PBE+D3(BJ) run on Sn2GeSiS8 (space group Pmmm) finished: DOS within ~0.4 eV of E_F = 0.155 states/eV per atom
DFT (LDA) run on Sc2Ge2Te5 (space group P-3m1), P-3m1 order with 0% unlike pairs finished: DOS within ~0.4 eV of E_F = 0.522 states/eV per atom
DFT (PBE) run on MgPdTe4 (space group P21/c), on the lattice of MgNiTe4 finished: DOS within ~0.4 eV of E_F = 0.496 states/eV per atom
DFT (PBEsol) run on NbV4C3 (niobium vanadium carbide) (space group P63/mmc, no. 194), under an applied pressure of 5 GPa finished: DOS within ~0.4 eV of E_F = 0.587 states/eV per atom
DFT (r2SCAN) run on WS3 (tungsten sulfide) (space group P6/mmm, no. 191) finished: DOS within ~0.4 eV of E_F = 0.461 states/eV per atom
DFT (PBEsol) run on Mo5Si3 (molybdenum silicide) (space group P63/mcm, no. 193) finished: DOS within ~0.4 eV of E_F = 0.824 states/eV per atom
DFT (PBE) run on Au2Bi2SnSb (space group Pmm2) finished: DOS within ~0.4 eV of E_F = 0.368 states/eV per atom
DFT (PBE) run on Ti2NbN3 (space group C2/m), C2/m order with 44% unlike pairs finished: DOS within ~0.4 eV of E_F = 0.444 states/eV per atom, energy relative to the C2/m ordering with 50% unlike pairs = -5.635 meV/atom
rSCAN run on Nb3WPt4Si4 (niobium tungsten platinum silicide) (space group Pm, no. 6) finished: DOS within ~0.4 eV of E_F = 0.530 states/eV per atom
DFT (PBEsol) run on Ni3GeSi2 (space group Pm, no. 6), under uniaxial strain of +1% in the [001] direction finished: DOS within ~0.4 eV of E_F = 0.309 states/eV per atom
DFT (PBEsol) run on LiHgB12 (lithium mercury boride) (space group P6/mmm, no. 191), in the LiHgC12 lattice (remark: doubtful: it relaxed to a cell whose proportions differ from the given one's by over 8%) finished: DOS within ~0.4 eV of E_F = 0.393 states/eV per atom
DFT (PBEsol) run on MnB2 (space group P6/mmm) finished: DOS within ~0.4 eV of E_F = 0.270 states/eV per atom, largest on-site spin moment = 2.172 μ_B [experiment: ordered moment 2.6 μB (powder, for Mn, neutron diffraction)]
r2SCAN+rVV10 run on Ge3Bi2Te6 (space group R3m, no. 160) finished: DOS within ~0.4 eV of E_F = 0.252 states/eV per atom
DFT (LDA) run on TaNbTiN3 (tantalum niobium titanium nitride) (space group P-62c, no. 190) finished: DOS within ~0.4 eV of E_F = 0.256 states/eV per atom
DFT (PBEsol) run on ZrTa2C3 (space group P-3m1) finished: DOS within ~0.4 eV of E_F = 0.280 states/eV per atom
DFT (PBE) run on PbGe11 (lead germanide) (space group P3m1, no. 156) finished: DOS within ~0.4 eV of E_F = 0.125 states/eV per atom
DFT (LDA) run on TiCo2PdSi8 (titanium cobalt palladium silicide) (space group P4/mmm, no. 123) finished: DOS within ~0.4 eV of E_F = 0.333 states/eV per atom
DFT (PBE) run on ReMoO6 (rhenium molybdenum oxide) (space group Cmmm, no. 65), (100) plane strained biaxially by -0.75% (remark: doubtful) finished: DOS within ~0.4 eV of E_F = 0.221 states/eV per atom, energy relative to the unstrained structure = 2.420 meV/atom
r2SCAN+rVV10 run on SnPt2Sb2Te6 (space group R3m, no. 160), (0001) plane strained biaxially by -1% finished: DOS within ~0.4 eV of E_F = 0.440 states/eV per atom
DFT (PBEsol) run on Pt3Ni5Ge3Si5 (space group Pm, no. 6), (001) plane strained biaxially by +0.5% finished: DOS within ~0.4 eV of E_F = 0.301 states/eV per atom, energy relative to the unstrained structure = 0.499 meV/atom, mean in-plane stress σ_∥ (positive = tensile) = 1.276 GPa
DFT (PBEsol) run on La4BiSb (space group Fmm2) finished: DOS within ~0.4 eV of E_F = 1.177 states/eV per atom
TPSS run on Mg2Mn2N (space group P4/mmm) finished: DOS within ~0.4 eV of E_F = 0.558 states/eV per atom, largest on-site spin moment = 3.765 μ_B
DFT (LDA) run on CdSn5Se6 (cadmium tin selenide) (space group Cmm2, no. 35), ε = +1% along [010], all other strain components zero finished: DOS within ~0.4 eV of E_F = 0.184 states/eV per atom
DFT (PBEsol) run on Cr3P (chromium phosphide) (space group I-42m, no. 121) finished: DOS within ~0.4 eV of E_F = 0.998 states/eV per atom